DFT results

crystal  space group  case  theory  remark  calculated electronic band gap [eV]  experimental value
AlHf2NbO8  I-4m2, no. 119  under biaxial strain of -2.4% in the (001) plane, other dimensions fixed  HSE06  -  4.16  -
cubic S2Ti  -  -  GFN1-xTB (tight binding)  -  0.27  S2Ti (CdI2 type, P-3m1): band gap 0.3 eV (single crystal)
alpha-BaO8P2Zr  -  -  HSE06  -  6.17  -
SSe  P1, no. 1  +2% biaxial strain parallel to (001)  DSH  -  3.28  -
Tl2AsBi  I-42d  +2.4% biaxial strain in the (110) plane  r2SCAN  -  0.00  -
RbSeO4F  P-1  -  HSE06  -  5.28  -
ZrRuCoGe  F-43m  -  r2SCAN  -  0.00  -
CuNi3Pt4  P4/mmm, no. 123  +2% strain applied along the [001] axis  PBEsol  -  0.00  -
SeSnTe  I2_12_12_1, no. 24  -  GW (G₀W₀@PBEsol)  -  1.93  -
Ba2Mg6PbSi2  Cm, no. 8  keeping the Ba2Mg6Si2Ge lattice  v2-sregTM  -  0.00  -
S8SnTi2Zr  P2/m, no. 10  -  GW (G₀W₀@r²SCAN)  -  1.08  -
HfSi3C4  Amm2  Amm2 order  LDA (VWN)  -  0.97  -
MoSe8Ta2W  P-6m2, no. 187  +1.6% strain applied along the [11-20] axis  LDA  -  0.00  -
FeMn5  Cmmm, no. 65  -  LDA  -  0.00  -
MgO8Sb4  P-1, no. 2  keeping the MgBi4O8 lattice  HSE06  -  2.51  -
Er2InPt2  P4/mbm, no. 127  -  r2SCAN  -  0.00  -
Rb4Te3Se  Pm  -  HSE06  -  1.68  -
Cd4HgS4Te  Cm, no. 8  +1.6% biaxial strain parallel to (001)  LDA  doubtful: the gap is so narrow that the bands may be crossed or inverted  0.02  -
CSc2  P-3m1, no. 164  under an applied pressure of 16 GPa  HISS  -  0.00  -
CdGa2Sc2  P4/mbm, no. 127  -  HSE06  doubtful: it relaxed to a cell whose proportions differ from the given one's by over 8%  0.00  -
Te5Zr  Cmcm, no. 63  +1.5% [001] uniaxial strain, lateral dimensions fixed  r²SCAN+D3(BJ)  -  0.00  unstrained Te5Zr (orthorhombic Cmcm): band gap 0.01 eV (single crystal, 2 K, magneto-optical transmission)
ordered Zr0.5Ti0.5N  C2, no. 5  -4.5% biaxial strain parallel to (010)  HSE06  -  0.00  -
Al6BN6Sb  R3m, no. 160  -  r2SCAN  -  0.00  -
GeSn4S7Se3  P3m1  on the lattice of ZrSn4S7Se3  SOGGA  -  0.18  -